First-principles data

WVO₄ (space group Cmmm, #65), (010) slab, 6.9 Å thick
functional: WC
work function φ: 5.28 eV

HfPdSi (space group Pnma, #62), (001) slab, 15.2 Å thick
functional: PBE
work function φ: 3.82 eV

Zr8S8Te5Se3, sheet
functional: PBEsol
remark: doubtful
work function φ: 4.93 eV

Li₃In (space group Fm3̄m, #225), (110) slab, 7.0 Å thick
functional: PBE
work function φ: 3.45 eV

GeSi₃C₃Sn (space group P3m1, #156), (112̄0) slab, 8.4 Å thick
functional: PBEsol
work function φ: 4.67 eV

Fe2P-type Pt₂Ge, (101̄0) slab, 17.7 Å thick
functional: PBEsol
work function φ: 5.13 eV

PtNiSi₂ (space group Pmn2₁, #31), (100) slab, 7.0 Å thick
functional: PBE
work function φ: 4.84 eV

Li (space group Fm-3m), (001) surface, 15.1 Å film
functional: SCAN
work function φ: 3.12 eV
lab value: Li (phase not stated): work function 2.9 eV (polycrystal, not well substantiated, field emission)

tantalum pentoxide, (010) thin film, ca. 13 Å thick, outermost oxygen exchanged for sulfur
functional: PBEsol
work function φ: 4.26 eV

WAsBr (space group Pm, #6), nanosheet, 2 ML
functional: rev-vdW-DF2
remark: doubtful
work function φ: 5.21 eV

B2 MgSc (space group Pm-3m), (110) surface, 12.6 Å film
functional: r²SCAN+rVV10
work function φ: 3.94 eV

HfSn₃Te₄S₄, nanosheet
functional: r2SCAN
work function φ: 5.47 eV

AgAl (space group R3̄m, #166), (101̄0) slab, 5.9 Å thick
functional: PBEsol
work function φ: 4.36 eV

MoGeSi (space group Cmcm, #63), (001) slab, 9.3 Å thick
functional: optB88-vdW
work function φ: 4.28 eV

NbSnS₄ (space group P2/m, #10), nanosheet, 1-layer slab
functional: PBEsol
work function φ: 5.78 eV

CrFeTe₂ (space group P3̄m1, #164), (112̄0) slab, 6.0 Å thick
functional: RPBE
work function φ: 4.22 eV

Sc₄AlN₅ (space group C2/m, #12), (100) slab, 9.0 Å thick
functional: optB88-vdW
work function φ: 3.10 eV

indium monoselenide (space group Pnnm, #58), (010) slab, 5.5 Å thick
functional: PBEsol
work function φ: 4.60 eV
lab value: InSe (R3m): work function 4.5 eV ((001) face, XPS secondary-electron cutoff)

tetragonal diplatinum silicide, (100) slab, 3.9 Å thick
functional: PBE
work function φ: 5.35 eV
lab value: Pt2Si (I4/mmm): work function 5.6 eV

Co2HfSi2 (space group I4/mmm), (100) surface, 3.7 Å film
functional: PBE
work function φ: 4.66 eV

NiCu₂Al (space group R3̄m, #166), (112̄0) slab, 3.9 Å thick
functional: PBEsol
work function φ: 4.58 eV

iron monoboride, (010) thin film, ca. 7 Å thick, outermost iron exchanged for cobalt
functional: r2SCAN
remark: doubtful
work function φ: 4.96 eV

Pt2Mo-type VNi₂ (space group Immm, #71), (010) slab, 7.0 Å thick
functional: LDA
work function φ: 4.49 eV

B2 TiZn (space group Pm-3m), (110) surface, 8.8 Å film
functional: PBE
work function φ: 4.07 eV